Calculated properties

r²SCAN predicts that tetragonal CsNaMgSe2 (#119) has a threshold energy for strong absorption (10 per micrometer) of 3.959 eV, a reflectivity at 589 nm of 13.38 %, an optical constant n at 589 nm of 2.154, a k (589 nm) of 0.000, an optical constant n at 193 nm of 1.836 and a k (193 nm) of 1.369.
PBEsol+DMFT gives tetragonal CaRhSi5 (#123) a maximum long-time d-shell magnetic moment in the paramagnetic phase of 0.014 Bohr magnetons, a largest instantaneous d-shell magnetic moment of 1.148 Bohr magnetons and a quasiparticle mass enhancement factor m*/mb of 1.010.
r²SCAN gives In3AlP2As2 (Amm2) a volume per atom of 25.6 A^3/atom.
GGA-PBEsol predicts that monoclinic Y6C3Se2S (#12) (at 1.5 GPa) has a minimum optical phonon frequency ω_min at the Γ point (imaginary modes negative) of 127.1 cm-1.
r²SCAN gives trigonal Na6OTe2 (#164) (remark: without LO-TO splitting) a maximum zone-center phonon frequency (no LO-TO splitting) of 375 cm-1.
GGA-PBEsol gives tetragonal AgPdCuSn (#119) an elastic stiffness c13 of 125.0 GPa, an elastic stiffness c33 of 163.5 GPa, an elastic stiffness c44 of 45.98 GPa, a Drude ħω_p (rms average over x, y and z) of 7.157 eV, an unscreened plasma energy in the basal plane of 6.964 eV and an intraband plasma energy for polarisation parallel to the c axis of 7.526 eV.
HISS gives rhombohedral CaIn2SnO6 (#146) (at 9 GPa) (remark: without LO-TO splitting) a maximum zone-center phonon frequency (no LO-TO splitting) of 703 cm-1.
MACE-MPA-0 (machine-learned potential) predicts that tetragonal AgInGeO4 (#82) has a volume per atom of 17.4 A^3/atom.
r²SCAN predicts that cubic Mo6PtAg (#200) has an electronic density of states near the Fermi level (within about 0.2 eV) of 0.870 states/eV per atom.
r²SCAN gives monoclinic HfSn2O6 (#8) an E_f of -2.42 eV atom⁻¹.
LAK gives hexagonal Re7Os (#187) an electronic density of states near the Fermi level (within about 0.4 eV) of 0.723 states/eV per atom.
GGA-PBEsol predicts that orthorhombic CaMgSn (#62) has a volume per atom of 26.3 A^3/atom. In the lab, it shows a volume of 26.68 Å³/atom (diffraction).
MACE-MPA-0 (machine-learned potential) predicts that Sc2InTe (R3m) has a minimum optical phonon frequency ω_min at the Γ point (imaginary modes negative) of 71.82 cm-1.
AM05 gives tetragonal Hf2N2S (#139) a volume per atom of 19.6 A^3/atom.
MACE-MPA-0 (machine-learned potential) predicts that tetragonal NbMo2Pt (#131) has a minimum optical phonon frequency ω_min at the Γ point (imaginary modes negative) of -35.74 cm-1.
r²SCAN predicts that tetragonal NiPdSi4 (#123) has a highest zone-center phonon frequency of the computed cell of 403.1 cm-1.